| Formula | Symmetry | System | Method | Result | observed |
|---|---|---|---|---|---|
| tetragonal IrNa4O4 | I4/m | - | DFT-PBE | cell parameter a 7.262 Å; length of lattice vector c 4.762 Å; density 4.605 g/cm^3; average distance from each atom to its closest neighbor 2.101 Å; closest atom–atom distance 1.938 Å | a = 7.184, c = 4.725 Å (tetragonal, 300 K, powder XRD) |
| rock-salt scandium nitride | Fm-3m | sulfur-on-nitrogen substitution (S_N), 1/16 substitution | DFT-PBEsol | cell parameter a 4.517 Å; mean dopant-site bond length (CN = 6) 2.402 Å; lattice volume change on a per-atom basis 3.095 % | - |